Calculations on rhombohedral Ca₃Al₂Te₆ (R3) (-3% (0001) biaxial strain, out-of-plane dimension fixed) with PBEsol+D3 yield an E_strain of 13.49 meV/atom and an average in-plane stress (tensile positive) of -2.054 GPa.

Calculations on rhombohedral GaAl₄AsSb₄ (R3m) (-1.5% biaxial strain parallel to (0001)) with r2SCAN (remark: without LO-TO splitting) yield a maximum zone-center phonon frequency (no LO-TO splitting) of 366 cm⁻¹.

With EAM (force field), we obtain for C15 ZrCo₂ (Fd-3m) a mean atomic volume of 14 Å³/atom. In experiments on ZrCo2 (Fd-3m), the volume is 13.89 Å³/atom (diffraction).

Calculations on Ta4RuCo (I422) with HSE06 (remark: without LO-TO splitting) yield a maximum zone-center phonon frequency (no LO-TO splitting) of 304 cm⁻¹.

With PBEsol, we obtain for hexagonal Ba₂Zn₂SiSn (P-6m2) a lowest ω_opt(Γ) (< 0 if imaginary) of 61.67 cm⁻¹, a phonon-limited basal-plane resistivity at room temperature of 46.85 μΩ cm, a c-axis ρe-ph at room temperature of 177.1 μΩ cm, a λep of 0.235 and an electron mean free path λ (300 K) of 8.257 nm.

Calculations on orthorhombic MgIr₃ (Imm2) with r2SCAN yield a lowest ω_opt(Γ) (< 0 if imaginary) of 121.0 cm⁻¹.

Calculations on Pt6Si3Ge (C2/m) with HISS yield a calculated band-gap energy of 0.0 eV.

Calculations on α-As₂Te₃ (-4.5% [001] uniaxial strain) with HSE06+D3(BJ) yield a calculated Eg^dir of 0.712 eV, an E_strain of 8.139 meV/atom and a σ_uniaxial (tensile > 0) of -2.116 GPa. As measured, unstrained As2Te3 (monoclinic, C2/m) has a band gap of 1.0 eV (0 K).

With AM05, we obtain for hexagonal Mg₃BN₃ a mean atomic volume of 12 Å³/atom. When it is measured, the volume is 12.46 Å³/atom (diffraction).

With PBEsol+DMFT, we obtain for rhombohedral Pd₃Se₂ (R32) (pressure: 7.5 GPa) a largest long-lived d-shell local moment in the paramagnetic state of 0.029 μ_B, a maximum equal-time d-shell moment of 0.823 μ_B and an effective mass enhancement of 1.073.

With PBEsol, we obtain for rhombohedral CdTlAsSe (R3m) a polycrystalline shear modulus in the Voigt-Reuss-Hill approximation of 17.32 GPa, a polycrystalline Young's modulus (Hill) of 46.47 GPa, an elastic stiffness coefficient c11 of 78.30 GPa, an elastic stiffness coefficient c12 of 38.78 GPa, an elastic stiffness coefficient c13 of 31.26 GPa and an elastic stiffness coefficient c33 of 81.42 GPa.

Calculations on NaTlFe2S4 (Cm) with SCAN (remark: not the ground state; doubtful: it includes the strain energy of another functional's geometry) yield a TlFeS₂–NaFeS₂ mixing energy (C2/m endmembers as reference) of 28.72 meV/atom.